According to DFT-HSE06, Zn5Hg2S5Se2 (space group R3m) (+1.6% biaxial strain in the (0001) plane) has an a of 4.047 Å, a length of lattice vector c of 68.03 Å, a density of 5.401 g/cm^3, an average nearest-neighbor distance of 2.402 Å, a shortest bond length from S to its first coordination sphere of 2.340 Å and a maximum distance from S to its first-shell neighbors of 2.546 Å.
According to DFT-r2SCAN, beta-BaB2O4 (-1% uniaxial strain along [0001]) has an a of 12.59 Å, a length of lattice vector c of 12.58 Å, a density of 3.861 g/cm^3, an average nearest-neighbor distance of 1.529 Å, a shortest bond length from O to its first coordination sphere of 1.318 Å and a maximum distance from O to its first-shell neighbors of 1.415 Å. In the lab, unstrained BaB2O4 (β, R3c) shows a = 12.547 Å (X-ray diffraction) and a density of 3.85 g/cm³ (calculated from X-ray cell, X-ray diffraction).
At the DFT-r2SCAN level, rock-salt SnS shows an a of 5.811 Å, a density of 5.104 g/cm^3, an average nearest-neighbor distance of 2.905 Å, a shortest bond length from S to its first coordination sphere of 2.905 Å and a maximum distance from S to its first-shell neighbors of 2.905 Å. When SnS (Fm-3m) is measured, a = 5.8 Å (NaCl type, 298 K). When SnS (herzenbergite, GeS type, Pnma) is measured, the density is 5.197 g/cm³ (298 K, X-ray diffraction).
According to DFT-r2SCAN, Cd2LaNi (space group Cmcm) has an a of 4.311 Å, a b of 9.806 Å, a length of lattice vector c of 8.184 Å, a density of 8.109 g/cm^3, an average nearest-neighbor distance of 2.714 Å and a shortest bond length from Cd to its first coordination sphere of 2.778 Å. When it is measured, a = 4.272, b = 9.948, c = 8.165 Å (X-ray powder and single-crystal diffraction, on the paper's own axes).